{"compound": "trigonal TaWS₂Se₂", "space_group": "P3m1", "system": "-0.8% biaxial strain parallel to (0001)", "method": "vdW-DF-cx", "DOS near E_F (about ±0.2 eV) [states/eV per atom]": 0.432}
{"compound": "NiAs-type MoN", "system": "-1.6% biaxial strain parallel to (112̄0)", "method": "PBEsol", "DOS near E_F (about ±0.2 eV) [states/eV per atom]": 0.448, "Fermi velocity averaged over the Fermi surface [10⁵ m/s]": 7.124, "direction-averaged in-plane stress σ_ip (positive for tension) [GPa]": -12.63}
{"compound": "trigonal CdGaGeH", "space_group": "P3m1", "method": "WC", "DOS near E_F (about ±0.2 eV) [states/eV per atom]": 0.253, "Fermi velocity averaged over the Fermi surface [10⁵ m/s]": 9.304}
{"compound": "Nb2SSe2Te", "space_group": "P3m1", "system": "on the lattice of Mo2SSe2Te", "method": "PBE+D3(BJ)", "DOS near E_F (about ±0.2 eV) [states/eV per atom]": 1.220}
{"compound": "tetragonal PdRu", "space_group": "P4/mmm", "method": "r2SCAN", "DOS near E_F (about ±0.2 eV) [states/eV per atom]": 1.429, "Fermi velocity averaged over the Fermi surface [10⁵ m/s]": 4.192}
{"compound": "cubic Laves phase SrIr₂", "method": "PW91+SOC", "DOS near E_F (about ±0.2 eV) [states/eV per atom]": 1.023}
{"compound": "tetragonal InGaS₂", "space_group": "P4/mmm", "method": "LDA", "DOS near E_F (about ±0.2 eV) [states/eV per atom]": 0.352, "Hill shear modulus [GPa]": 28.63, "Young's modulus (Voigt–Reuss–Hill average) [GPa]": 76.38, "C11 [GPa]": 114.0, "C12 [GPa]": 68.09, "C13 [GPa]": 48.32}
{"compound": "monoclinic ZrSnSe₂Te₂", "space_group": "P2/m", "system": "constrained to the ZrPtSe₂Te₂ lattice", "method": "r2SCAN+rVV10", "DOS near E_F (about ±0.2 eV) [states/eV per atom]": 0.333}
{"compound": "monoclinic In₃GaN₃As", "space_group": "Pm", "method": "r2SCAN+D3(BJ)", "DOS near E_F (about ±0.2 eV) [states/eV per atom]": 0.103}
{"compound": "rocksalt HfN", "method": "PBE", "DOS near E_F (about ±0.2 eV) [states/eV per atom]": 0.299}
{"compound": "rock-salt InN", "space_group": "Fm-3m", "system": "+2.4% biaxial strain in the (001) plane", "method": "PW91", "remark": "doubtful", "DOS near E_F (about ±0.2 eV) [states/eV per atom]": 0.026}
{"compound": "rhombohedral LiMg", "space_group": "R3̄m", "method": "PBE", "DOS near E_F (about ±0.2 eV) [states/eV per atom]": 0.409, "Fermi velocity averaged over the Fermi surface [10⁵ m/s]": 8.925}
{"compound": "rhombohedral NiCuAl₅", "space_group": "R3m", "method": "PBEsol", "DOS near E_F (about ±0.2 eV) [states/eV per atom]": 0.363}
{"compound": "CuAl5", "space_group": "P4/mmm", "method": "LDA", "DOS near E_F (about ±0.2 eV) [states/eV per atom]": 0.373}
{"compound": "monoclinic Bi₇As₃", "space_group": "Cm", "system": "-1% biaxial strain parallel to (010)", "method": "PBE", "remark": "doubtful", "DOS near E_F (about ±0.2 eV) [states/eV per atom]": 0.139}
{"compound": "tetragonal CrFeN₂", "space_group": "P4̄m2", "system": "constrained to the VFeN₂ lattice", "method": "r2SCAN", "DOS near E_F (about ±0.2 eV) [states/eV per atom]": 0.452, "Fermi velocity averaged over the Fermi surface [10⁵ m/s]": 3.951, "spin polarization near the Fermi level [%]": 0.57, "highest spin magnetic moment among all atomic sites [Bohr magnetons]": 1.939}
{"compound": "monoclinic Ru₃NiSi₄", "space_group": "Pm", "system": "constrained to the Pt₃NiSi₄ lattice", "method": "PBEsol", "DOS near E_F (about ±0.2 eV) [states/eV per atom]": 0.715}
{"compound": "tetragonal HgBiO₂", "space_group": "P4mm", "method": "PBE+D4+U", "DOS near E_F (about ±0.2 eV) [states/eV per atom]": 1.016, "Fermi velocity averaged over the Fermi surface [10⁵ m/s]": 1.569}
{"compound": "HFeS2", "space_group": "Cmcm", "method": "WC", "DOS near E_F (about ±0.2 eV) [states/eV per atom]": 0.623, "spin polarization near the Fermi level [%]": -36.56, "highest spin magnetic moment among all atomic sites [Bohr magnetons]": 0.595}
{"compound": "tetragonal CeRuPO", "space_group": "P4/nmm", "system": "at p = 15 GPa", "method": "PBEsol", "remark": "doubtful: the average over energy may be far from the value at the Fermi level itself, and can even change the other way", "DOS near E_F (about ±0.2 eV) [states/eV per atom]": 0.970, "spin polarization near the Fermi level [%]": 25.70}
{"compound": "tetragonal Mn₃Co₃Pt₂", "space_group": "P4mm", "system": "+2.4% strain applied along the [110] axis", "method": "r2SCAN", "remark": "not the ground state", "DOS near E_F (about ±0.2 eV) [states/eV per atom]": 0.557, "spin polarization near the Fermi level [%]": -41.64, "highest spin magnetic moment among all atomic sites [Bohr magnetons]": 3.853}
{"compound": "tetragonal LiAu₃", "space_group": "I4/mmm", "system": "+2.25% biaxial strain parallel to (001)", "method": "WC", "DOS near E_F (about ±0.2 eV) [states/eV per atom]": 0.260, "Fermi velocity averaged over the Fermi surface [10⁵ m/s]": 10.52, "strain energy per atom [meV atom⁻¹]": 5.676, "direction-averaged in-plane stress σ_ip (positive for tension) [GPa]": 2.401}
{"compound": "orthorhombic Sn₂GeSi", "space_group": "Pmm2", "system": "+0.5% biaxial strain parallel to (001)", "method": "PBE", "DOS near E_F (about ±0.2 eV) [states/eV per atom]": 0.051}
{"compound": "hexagonal CdSiN₂", "space_group": "P6̄m2", "system": "constrained to the HgSiN₂ lattice", "method": "optB86b-vdW", "DOS near E_F (about ±0.2 eV) [states/eV per atom]": 0.525, "Fermi velocity averaged over the Fermi surface [10⁵ m/s]": 3.591}
{"compound": "rhombohedral ReSeTe", "space_group": "R3m", "method": "PBEsol", "DOS near E_F (about ±0.2 eV) [states/eV per atom]": 0.758, "Fermi velocity averaged over the Fermi surface [10⁵ m/s]": 3.298}
{"compound": "cubic LaFeO₃", "space_group": "Pm3̄m", "experiment": "LaFeO3 (Pnma): ordered moment 4.4 μB (for Fe, 110 K, neutron powder diffraction)", "method": "PBE", "DOS near E_F (about ±0.2 eV) [states/eV per atom]": 0.469, "spin polarization near the Fermi level [%]": -61.97, "highest spin magnetic moment among all atomic sites [Bohr magnetons]": 2.314}
{"compound": "WPI", "system": "two-dimensional crystal", "method": "r2SCAN", "remark": "doubtful", "DOS near E_F (about ±0.2 eV) [states/eV per atom]": 0.478}
{"compound": "tetragonal Ba₃NiP₂O", "space_group": "P4/mmm", "method": "PBE", "DOS near E_F (about ±0.2 eV) [states/eV per atom]": 0.682, "spin polarization near the Fermi level [%]": -19.75, "highest spin magnetic moment among all atomic sites [Bohr magnetons]": 0.450}
{"compound": "MoPtSi", "space_group": "F-43m", "system": "on the lattice of MoNiSi", "method": "PBEsol", "DOS near E_F (about ±0.2 eV) [states/eV per atom]": 0.888, "Fermi velocity averaged over the Fermi surface [10⁵ m/s]": 3.183}
{"compound": "Pt3Zn3Sn2", "space_group": "Pm", "system": "+0.8% uniaxial strain along [010]", "method": "PBE", "DOS near E_F (about ±0.2 eV) [states/eV per atom]": 0.418, "strain energy per atom [meV atom⁻¹]": 0.165, "σ (uniaxial, tension positive) [GPa]": 0.339}
{"compound": "NiPt", "space_group": "Pm-3m", "method": "r2SCAN", "DOS near E_F (about ±0.2 eV) [states/eV per atom]": 1.477}
{"compound": "tetragonal Fe₄CoNi₃", "space_group": "P4mm", "system": "+1.2% biaxial strain parallel to (100)", "method": "PBEsol", "DOS near E_F (about ±0.2 eV) [states/eV per atom]": 1.010, "spin polarization near the Fermi level [%]": -46.62, "highest spin magnetic moment among all atomic sites [Bohr magnetons]": 2.493, "strain energy per atom [meV atom⁻¹]": 3.723, "direction-averaged in-plane stress σ_ip (positive for tension) [GPa]": 4.859}